GW (G0W0 from PBE) gives HfSiC2 (space group R3m) (biaxial ε_∥ = +2.25%, (0001) plane) a calculated band gap of 1.7 eV.
PBEsol gives In2B4N3P3 (space group Cm) a calculated band gap of 0.0 eV.
HSE06 predicts that RuOsAs4 (space group P2/m) (under uniaxial strain of +1.5% in the [001] direction) (remark: doubtful: the step to a band edge, which was taken from another method's bands, may not hold here) has a calculated band gap of 1.1 eV.
LDA predicts that VReS2Se2 (space group P-6m2) has a calculated band gap of 0.0 eV.
HSE06 predicts that RuBi2PbO6 (space group R32) (pressure: 6 GPa) has a calculated band gap of 1.5 eV.
HSE06 predicts that ZnHgSe2 (space group P3m1) (biaxial ε_∥ = +0.8%, (10-10) plane) has a calculated band gap of 0.7 eV.
HSE06@PBE predicts that CdNaHBr2 (space group Pmmm) has a calculated band gap of 2.5 eV.
LDA gives SbAlO3 (space group R3m) a calculated band gap of 2.7 eV.
r²SCAN gives Ti2ZrHfO8 (space group P2) (uniaxially strained by +1.5% along [010], zero transverse strain) a calculated band gap of 3.5 eV.
HSE06@PBE predicts that c-BN (biaxial ε_∥ = +1%, (001) plane) has a calculated band gap of 5.6 eV. In experiments on unstrained BN (zincblende, F-43m), the band gap is 6.4 eV (300 K, indirect).
HSE06@PBE predicts that wurtzite GaP (space group P6_3mc) (ε_biax = +4.5% in the (11-20) plane, all other strains zero) has a calculated band gap of 1.7 eV. In experiments on GaP (wurtzite, P63mc), the band gap is 2.13 eV (nanostructure, 4 K).
HSE06@PBE predicts that NbTaLi2O6 (space group R-3) has a calculated band gap of 4.7 eV.
PBEsol gives Ni2PdIrSi4 (space group Pm) (biaxial ε_∥ = +2%, (010) plane) a calculated band gap of 0.0 eV.
PBEsol gives Pb2MnCa (space group I4/mmm) (remark: not the ground state) a calculated band gap of 0.0 eV.
HSE06@PBE gives Cd2TeSe (space group P-4m2) (biaxial ε_∥ = -2.4%, (110) plane) a calculated band gap of 1.1 eV.
WC predicts that SnHfO4 (space group R-3m) has a calculated band gap of 2.3 eV.
GW (G0W0 from PBE) gives MgO (space group Fm-3m) a calculated band gap of 6.9 eV. As measured, MgO (Fm-3m) has a band gap of 8.0 eV (NaCl type).
HSE06 predicts that Ti3ZrO8 (space group P1) (biaxial ε_∥ = +1%, (001) plane) has a calculated band gap of 3.9 eV.
PBE predicts that Al3Ga3Fe2 (space group P2/m) (ε_biax = +1.5% in the (001) plane, all other strains zero) has a calculated band gap of 0.3 eV.
PBE predicts that Ni4SiGe3 (space group Pm) ([001]–[100] shear strain: +1.2%) has a calculated band gap of 0.0 eV.
PBE0 gives MgTe (space group F-43m) a calculated band gap of 3.8 eV. Experiment gives it a band gap of 3.5 eV (quoted in the Experimental column of Table 1).
PBE gives calcite-type GaBO3 a calculated band gap of 4.3 eV.
LAK gives Ga7InSb8 (space group P3m1) a calculated band gap of 0.3 eV.
optB88-vdW predicts that Ti2CaBaO6 (space group I-42m) has a calculated band gap of 2.0 eV.
HSE06 predicts that cuprite (Cu2O) has a calculated band gap of 2.1 eV. When it is measured, the band gap is 2.06 eV (cuprite).
PBEsol gives Ni2PdFe2Mn (space group Cm) a calculated band gap of 0.0 eV.
HSE06 predicts that Hf3SiO8 (space group C2/m) has a calculated band gap of 4.3 eV.
GW (G0W0 from PBE) gives CuAu-ordered AlGaN2 (uniaxially strained by +3% along [001], zero transverse strain) a calculated band gap of 3.8 eV.
PBEsol predicts that a sheet of Ta4SeS has a calculated band gap of 0.0 eV.
PBEsol predicts that Co8PtFe2Mn (space group Pmm2) has a calculated band gap of 0.0 eV.
PBE predicts that GaScYN3 (space group Imm2) has a calculated band gap of 1.0 eV.
HSE03 gives a sheet of TiSnS4 a calculated band gap of 0.6 eV.